First-principles data

compound & symmetry & method & remark & calculated band gap [eV] & expt. \\
\hline
defect chalcopyrite ZnGa2S4 & I-4 & GW (G0W0 from r²SCAN) & - & 3.99 & - \\
La2CoFeO6 & R-3 & GW (G0W0 from r²SCAN) & - & 1.92 & - \\
AlPo & P63/mmc & r²SCAN+rVV10 & - & 0.91 & - \\
intermetallic Ta7Cr & R-3m & r2SCAN & - & 0.00 & - \\
CsCrP2TeS6 & C2 & HSE06 & - & 2.64 & - \\
manganese platinum germanide MnPt5Ge & P4/mmm & r2SCAN & - & 0.00 & - \\
NaMgPSO3·9H2O & P21 & HSE06 & - & 5.68 & - \\
KLiIn2O4 & Cmcm & HSE06 & - & 2.58 & - \\
SrRuO3 & Pnma & HSE06 & - & 0.70 & band gap 0 eV (a metal, no gap) \\
ordered LaNi2As0.5P1.5 & P-4m2 & HSE06 & - & 0.00 & - \\
rubidium lanthanum promethium selenide Rb3La2PmSe6 & C2/m & HSE06 & 4f levels left out & 2.89 & - \\
PbGe(PO4)2 & C2/m & HSE06 & - & 6.12 & - \\
rubidium chromium fluoride RbCr3F9 & P6/mmm & HSE06 & - & 0.00 & - \\
Mg6SnBi2 & Immm & HSE06 & - & 0.00 & - \\
barium strontium magnesium selenide BaSrMgSe3 & Pnma & HSE06 & - & 3.03 & - \\
cesium lithium cerium chloride CsLi2CeCl6 & R-3 & HSE06 & - & 4.85 & - \\